Calculated properties

compound	space group	case	functional	average volume per atom [Å3/atom]	expt.
InAlSb2	P-4m2	-2.25% biaxial strain in the (001) plane	DFT-r2SCAN	31.5	-
hexagonal RhB	-	-	LAK	10.4	-
LiPdVF6	P-31c	-	PBE+U	12.2	-
GaAlN2	P3m1	P3m1 order with 12% unlike pairs	SevenNet-0+D3(BJ) (machine-learned potential)	10.9	-
MAX-phase AlTi2N	-	-1% equibiaxial strain in (0001)	DFT-PBEsol	12.7	-
Mg2Zn5O7	Cm	-1.2% biaxial strain in the (001) plane	SevenNet-0 (machine-learned potential)	12.2	-
Al4Ga4CoGd2	P4/mmm	-	MACE-MPA-0 (machine-learned potential)	18.3	-
rock-salt BP	-	-	SevenNet-l3i5 (machine-learned potential)	10.7	BP (F-43m): volume = 11.77 Å³/atom (diffraction)
PtPd2	P-3m1	-	SevenNet-l3i5 (machine-learned potential)	15.5	-
Fe2PbNaF9	C2/c	-	PBE+U	13.9	-
β-tin Si	-	-	DFT (LDA)	14.8	Si (Fd-3m): volume = 20.02 Å³/atom (298 K, diffraction)
GaCo2Fe	Cmmm	+1% equibiaxial strain in (001)	SevenNet-0 (machine-learned potential)	11.8	unstrained GaCo2Fe (Fm-3m): volume = 11.80 Å³/atom (diffraction)
SnGeGaSb3Te8	Pm	+2.4% uniaxial strain along [010]	DFT (LDA)	28.9	-
cubic double perovskite BiBa2SbO6	-	+1.2% equibiaxial strain in (001)	DFT-PBE	16.5	unstrained BiBa2SbO6 (Fm-3m): volume = 15.79 Å³/atom (diffraction)
Ru2NbTi	Fm-3m	-	DFT-r2SCAN	15.1	-
InCuO	Cmme	at 15 GPa	revPBE	14.0	-
SnSi5Ge6	C2	+1% [010] uniaxial strain	DFT-PBEsol	22.5	-
Hf3Ca3Ge2C2	P-4m2	-	PET-MAD-S 1.6 (machine-learned potential)	19.5	-
Zn5Mg3SSe7	Pm	-	DFT-PBE	24.3	-
B2 WMo	Pm-3m	+0.75% biaxial strain in the (001) plane	PET-MAD-S 1.6 (machine-learned potential)	16.0	-
WTeMoO9	P-3m1	P-3m1-type order, 100% pairs of dissimilar atoms	DFT-PBEsol	13.5	-
TiSi	Cmmm	-	MACE-MPA-0 (machine-learned potential)	14.4	-
Mo2Se3Te	Imm2	-	PET-MAD-S 1.6+D3(BJ) (machine-learned potential)	21.9	-
TiHfO4	I-4m2	under 12 GPa	DFT-PBEsol	11.8	-